Computed values

## HfTaIn4 (space group #123), +2% biaxial strain in (001), no Poisson relaxation
HISS+SOC results
calculated band gap: 0.00 eV

## Sr2Pd2Ag (space group #71), sheared by +1.5% between the [010] and [100] axes
HSE06 results
calculated band gap: 0.00 eV

## CsAgSeF6 (space group P312)
HSE06 results
calculated band gap: 5.48 eV

## 8H-zinc monosulfide (space group #186), (11-20)-plane biaxial strain: -0.8%
r2SCAN results
static dielectric constant: 8.4
expt.: unstrained ZnS (F-43m): static permittivity 8.9 (300 K, oscillator fit to infrared reflectivity)

## InBP2 (space group #160)
PBEsol results
volume: 17.9 Å³ per atom

## W4MoC5 (space group #38)
LDA results
formation energy: -0.24 eV per atom

## YLuV2O8 (space group I-4)
HSE06 results
elastic Debye temperature: 493.5 K

## MnPd3 (space group Pm-3m), on the lattice of MnNi3
WC results
density of states within about 0.2 eV of the Fermi level: 1.002 states/eV per atom
mean Fermi velocity: 3.276 10⁵ m/s
spin polarisation near the Fermi level: 46.18 %
largest spin moment on one atom: 3.154 μB
expt.: unstrained MnPd3 (I4/mmm): ordered moment 4 μB (powder, for Mn, neutron diffraction)

## RbKCa2Sb2 (space group #99)
GW (G0W0 from HSE06) results
calculated band gap: 2.59 eV

## In3Al2Sb3As2 (space group #160), at 1.5 gigapascals
PBEsol results
remark: without LO-TO splitting
highest zone-center phonon frequency: 351 cm⁻¹

## Cu3Ge (space group P4/mmm), on the lattice of Pd3Ge
HSE06 results
calculated band gap: 0.00 eV

## Zr2CuAs4 (space group #115)
HSE06 results
lowest optical phonon at the zone centre (negative if imaginary): 80.36 cm⁻¹

## Rb2AuI (space group R-3m)
LDA results
volume: 40.8 Å³ per atom

## In8P7As (space group #156)
r2SCAN results
hole mass (harmonic mean over directions): 0.218 m_e

## MoTe3S8 (space group R-3m)
rVV10 results
net magnetic moment: 0.03 μB per atom

## ZnB2GeO6 (space group #148)
r2SCAN results
volume: 8.7 Å³ per atom

## silicon(IV) selenide (SiSe2) (space group #122), (001)-plane biaxial strain: +2.4%
HSE03 results
calculated smallest direct gap: 3.356 eV

## SrCaPbSnO6 (space group #7)
r2SCAN+rVV10 results
mean electron effective mass: 0.47 electron masses

## NaAgH3 (space group #139)
PET-OMat-S (machine-learned potential) results
remark: without LO-TO splitting
highest zone-center phonon frequency: 1258 cm⁻¹

## Cr8Al3C (space group #89)
LDA results
density of states within about 0.4 eV of the Fermi level: 0.971 states/eV per atom

## γ-TiCu (space group #129), (110)-plane biaxial strain: -3%
optB88-vdW results
volume: 13.7 Å³ per atom
expt.: unstrained TiCu (P4/nmm): volume 14.22 Å³/atom (diffraction)

## Sr2Au2AsPO8 (space group #38)
r2SCAN results
remark: without LO-TO splitting
highest zone-center phonon frequency: 1014 cm⁻¹

## niobium diphosphide (NbP2) (space group #12), (001)-plane biaxial strain: -1%
r2SCAN+D3(BJ) results
energy relative to the unstrained cell: 3.216 meV/atom
mean in-plane stress, positive in tension: -3.302 GPa

## CsBi2F7 (space group #65), at 7.5 gigapascals
r2SCAN results
lattice constant a: 7.028 Å
lattice constant b: 11.36 Å
lattice constant c: 4.395 Å
density: 6.475 g/cm³
mean distance to the nearest neighbour: 2.327 Å
shortest distance from Bi to its first shell of neighbours: 2.221 Å